Computed values

Task: estimate the HSE result for Al₉CuRh₂ (P3̄m1).
Answer: calculated E_gap 0.00 eV

Task: estimate the TM result for Pd₄NbHf (Pmmm).
Answer: calculated E_gap 0.00 eV

Task: estimate the SOGGA11 result for HgCd₃Se₃Te (Cm).
Answer: mean atomic volume 33.6 Å³/atom

Q: What does r²SCAN give for PbCd4Se5 (Imm2)?
A: The mean atomic volume is 30.8 Å³/atom.

Q: What does mBEEF give for InZn₅Ge (P4/mmm) (using the Au₅InGe cell parameters) (remark: doubtful)?
A: The electronic DOS in a window of about ±0.2 eV centered on the Fermi energy is 0.256 states/eV per atom.

Q: What does r²SCAN give for In₂Cu₄La (I4/mmm)?
A: The formation energy is -0.21 eV/atom.

Measurements on NbBaO3 (Pm-3m) at ambient pressure find a volume of 13.18 Å³/atom (diffraction).
Q: What does WC give for cubic NbBaO₃ (at a pressure of 5 GPa)?
A: The mean atomic volume is 13.3 Å³/atom.

Task: estimate the optPBE-vdW result for AuSCl (P1̄).
Answer: calculated minimum direct energy gap 0.673 eV

Q: What does WC give for Cr2MoFe (R-3m)?
A: The electronic DOS in a window of about ±0.4 eV centered on the Fermi energy is 1.125 states/eV per atom and the largest local magnetic moment (spin contribution) is 1.918 Bohr magnetons.

Q: What does GGA-PBEsol give for ZnHgCd₄S₆ (P3m1)?
A: The CBM effective mass is 0.09 mₑ.

Q: What does evGW@r²SCAN give for SrSi₄O₉ (C2)?
A: The calculated minimum direct energy gap is 8.240 eV.

Q: What does HSE give for Sc2InGaN4 (Pm) (on the lattice of Sc2InAlN4)?
A: The calculated minimum direct energy gap is 2.880 eV.

Task: estimate the HSE result for Hf2Zr2CN3 (P4/mmm) (remark: doubtful: it includes the strain energy of another functional's geometry).
Answer: formation energy -1.65 eV/atom

Task: estimate the GGA-PBEsol result for Ru3ZnGe2 (P4/mmm).
Answer: electronic DOS in a window of about ±0.4 eV centered on the Fermi energy 0.670 states/eV per atom and maximum phonon frequency at Γ (simulation cell) 262.6 1/cm

Q: What does TASK give for HgP₂ (P6₃/mmc) (at a pressure of 8 GPa)?
A: The calculated E_gap is 0.00 eV.

Q: What does PET-OMAD-S+D3(BJ) (machine-learned potential) give for In2AlP2As (I-4m2) (-0.8% biaxial strain in the (001) plane)?
A: The wavenumber of the lowest-lying optical phonon at the Brillouin zone centre (negative if imaginary) is 49.98 1/cm, the average lattice thermal conductivity at 300 K is 15.64 W m⁻¹ K⁻¹, the lattice thermal conductivity perpendicular to the c axis at 300 K is 17.99 W m⁻¹ K⁻¹ and the mean phonon thermal conductivity κph at 300 K, excluding phonon-isotope scattering is 15.66 W m⁻¹ K⁻¹.